| Formula | Space group | Method | Remark | Result | lab value |
|---|---|---|---|---|---|
| CaTlGaN2 | Cm | PET-OMat-S (machine-learned potential) | without LO-TO splitting | highest phonon wavenumber at q = 0 (without LO–TO splitting) 490 cm-1 | - |
| B2 YMg | Pm-3m | r²SCAN | - | density of states within about 0.2 eV of the Fermi energy 1.135 states/eV per atom; average electron speed at the Fermi level 3.572 10⁵ m/s | - |
| SiSn | P63mc | GFN1-xTB (tight binding) | without LO-TO splitting | highest phonon wavenumber at q = 0 (without LO–TO splitting) 361 cm-1 | - |
| cubic CsPbBr3 | Pm-3m | r²SCAN | - | hole effective mass mh* harmonically averaged over directions 0.175 m0; G_Hill 9.26 GPa; E_Hill 24.24 GPa; second-order elastic constant C11 49.70 GPa; second-order elastic constant C12 6.89 GPa | CsPbBr3 (Pnma): hole mass = 0.24 m_e (single crystal, angle-resolved photoelectron spectroscopy), Young's modulus = 15.8 GPa |